With LDA, we obtain for LaMg2Ag4 [I4/mmm] (on the lattice of SrMg2Ag4) (remark: doubtful) a density of states within about 0.2 eV of the Fermi energy of 0.536 states/eV per atom.
With mBJ, we obtain for zinc-blende GaSb [F-43m] a theoretical E_g^dir of 0.810 eV. Experimentally, GaSb (F-43m) has a band gap of 0.8 eV (80 K, optical absorption edge).
Calculations on chalcopyrite AgAlS₂ with LDA yield an enthalpy of formation of -0.84 eV atom⁻¹.
With PBEsol, we obtain for LiTaN2 [I-42d] a conduction-band effective mass of 0.49 mₑ.